Benchmark for Sr2SnS3F2 (Pnma)

### Volume
| source | value | notes |
|---|---|---|
| HSE06 hybrid DFT | 21.19 Å³/atom | calculated |
| revPBE+D3 | 20.68 Å³/atom | calculated |
| HSEsol | 20.31 Å³/atom | calculated |
| DFT (PBEsol) | 20.38 Å³/atom | calculated |
| DFT (PBE) | 21.63 Å³/atom | calculated |
| HSE06+D3 | 20.09 Å³/atom | calculated |
| DFT-LDA | 19.52 Å³/atom | calculated |
| BEEF-vdW | 22.13 Å³/atom | calculated |
| PBE+D3 | 20.71 Å³/atom | calculated |
| vdW-DF3-opt2 | 20.66 Å³/atom | calculated |
| OFR2 | 20.46 Å³/atom | calculated |
| r²SCAN+D3 | 20.66 Å³/atom | calculated |
| PBE0 | 21.14 Å³/atom | calculated |
| r2SCAN meta-GGA | 21.04 Å³/atom | calculated |
| measured | 20.79 Å³/atom | diffraction |